Computed values

Ga1 N2 Sc1 (R-3m), under biaxial strain of -0.5% in the (0001) plane by PBEsol → lowest optical-branch frequency at the BZ center (negative for an imaginary mode) 138.8 cm⁻¹, average ε_∞ 8.938
O6 Pb2 Sn1 Ti1 (R3m) by PBE (remark: doubtful: it includes the strain energy of another functional's geometry) → formation energy from the elements -1.83 eV atom⁻¹
Cd5Mg3S7Se (R3m) by PET-MAD-S 1.6 (machine-learned potential) (remark: without LO-TO splitting) → highest phonon wavenumber at q = 0 (without LO–TO splitting) 395 cm⁻¹
rutile-type ZrO2 (P42/mnm) by RPBE (remark: without LO-TO splitting) → highest phonon wavenumber at q = 0 (without LO–TO splitting) 731 cm⁻¹; vs observed: ZrO2 (monoclinic, P21/c): highest zone-centre phonon = 757 cm⁻¹ (highest Raman-active mode, Raman spectroscopy)
Hf1 O6 Pb2 Ti1 (Pmm2) by PBEsol → lowest optical-branch frequency at the BZ center (negative for an imaginary mode) -35.85 cm⁻¹
Ag1 Cu1 In1 Pd1 (F-43m) by PBEsol (remark: without LO-TO splitting) → highest phonon wavenumber at q = 0 (without LO–TO splitting) 176 cm⁻¹
Al2 Co1 Ir1 (P4/mmm), using the IrRhAl₂ cell parameters by PBE → density of states within about 0.2 eV of the Fermi energy 0.340 states/eV per atom, mean magnitude of the group velocity on the Fermi surface 3.940 10⁵ m/s, near-E_F spin polarization 35.42 %, max. atomic spin moment m_s 0.375 μB
YScAlN3 (Cm), +1% uniaxial strain along [010] by PET-OMAD-S (machine-learned potential) → strain energy E_s 0.918 meV per atom, uniaxial stress (+ tensile, − compressive) 2.676 GPa
HfSn3S3Se5 (Pm), -2.25% biaxial strain in the (001) plane by PBE+D3(BJ) → strain energy E_s 10.36 meV per atom, ⟨σ_∥⟩ (tension positive) -3.031 GPa
C2 Nb1 Si2 Ti3 (Pmm2) by PBE (remark: doubtful: it includes the strain energy of another functional's geometry) → formation energy from the elements -0.28 eV atom⁻¹
C2 Nb1 Ta1 (P3m1), using the TaNbN₂ cell parameters by PBEsol → density of states within about 0.2 eV of the Fermi energy 0.652 states/eV per atom
Co2Ni2Si7Ge (Fmm2) by PET-OMat-S (machine-learned potential) (remark: without LO-TO splitting) → highest phonon wavenumber at q = 0 (without LO–TO splitting) 383 cm⁻¹
Co1 Pt1 Ru1 Si6 (P3m1) by PBEsol → density of states within about 0.4 eV of the Fermi energy 0.349 states/eV per atom
wurtzite gallium monophosphide (P6₃mc) by LDA (remark: without LO-TO splitting) → highest phonon wavenumber at q = 0 (without LO–TO splitting) 374 cm⁻¹; vs observed: GaP (zincblende, F-43m): highest zone-centre phonon = 365 cm⁻¹ (quoted experimental phonon frequency)
Ge3 Si5 (Amm2), +4.5% biaxial (001) strain at constant perpendicular cell length by PBEsol (remark: without LO-TO splitting) → highest phonon wavenumber at q = 0 (without LO–TO splitting) 429 cm⁻¹
titanium orthosilicate (Cmmm), uniaxially strained by +2.4% along [100], zero transverse strain by MACE-MPA-0 (machine-learned potential) → strain energy E_s 7.929 meV per atom, uniaxial stress (+ tensile, − compressive) 11.06 GPa